First-principles data

MGGAC run on Ga2Ge2O7 (#12) finished: theoretical band gap = 3.75 eV
DD-r²SCANH run on RbAgMgCl4 (#107), on the lattice of RbKMgCl4 finished: theoretical band gap = 6.05 eV
PBEsol run on KInSe (#63) finished: theoretical band gap = 0.00 eV
M06-2X run on SrSnF6 (#148), on the lattice of BaSnF6 finished: theoretical band gap = 10.92 eV
DD-RSH-CAM run on ZnPbF6 (#148) finished: theoretical band gap = 7.53 eV
HSE06 run on TiTaWRh (#216) finished: theoretical band gap = 0.00 eV
HSE06 run on Pb3SnSe4 (#166), -3% biaxial strain in the (0001) plane, other dimensions held finished: theoretical band gap = 0.00 eV
revPBE0 run on Cd2Hg2ZnSe5 (#8), on the lattice of Cd2Hg2ZnS5 finished: theoretical band gap = 1.80 eV
LAK run on Ag4Cd2Si2SeS7 (#6) finished: theoretical band gap = 1.64 eV
HSE06 run on Mg2CdZnO4 (#160), +2% uniaxial strain along [0001] finished: theoretical band gap = 2.93 eV
DD-r²SCANH+SOC run on GaP (#136) finished: theoretical band gap = 1.96 eV [observed: GaP (zincblende, F-43m): band gap 2.27 eV (300 K)]
MN12-SX run on tetragonal Ru2Ge3, at 6 GPa finished: theoretical band gap = 1.24 eV [observed: Ru2Ge3 (high-temperature, P-4c2) at ambient pressure: band gap 0.34 eV (thermal gap)]
HSE06 run on ordered Mg0.2Zn0.8O (#139), +1.5% biaxial strain in the (100) plane finished: theoretical band gap = 2.87 eV [observed: Mg0.2Zn0.8O (wurtzite, P63mc): band gap 3.58 eV (film, 300 K, UV-Vis transmittance and reflectance)]
HSE06 run on Ba4MgCdBi4 (#8) finished: theoretical band gap = 0.66 eV
optB88-vdW run on CaTiIr2Ge (#119) finished: theoretical band gap = 0.00 eV
HSE06 run on PbGe7 (#146) finished: theoretical band gap = 0.00 eV
BLYP run on In4GaAsSb4 (#160) finished: theoretical band gap = 0.00 eV
evGW0@PBEsol run on NaTlCdS2 (#12) finished: theoretical band gap = 2.02 eV
r²SCAN+SOC run on ordered In0.2Al0.8Sb (#44), -1.5% biaxial strain in the (001) plane finished: theoretical band gap = 1.02 eV
r²SCAN0 run on Na3Ag3Sb2 (R-3m), +2% uniaxial strain along [0001] finished: theoretical band gap = 1.65 eV
DSH run on anti-Ruddlesden–Popper Ca4Bi2O finished: theoretical band gap = 1.70 eV
ωB97X run on Au4H4SeS3 (#8), -0.8% biaxial strain in the (100) plane finished: theoretical band gap = 6.46 eV
PBEsol+DMFT run on WMo2Re (#123) finished: theoretical band gap = 0.00 eV
LDA run on AgPtCu4 (#216) finished: theoretical band gap = 0.00 eV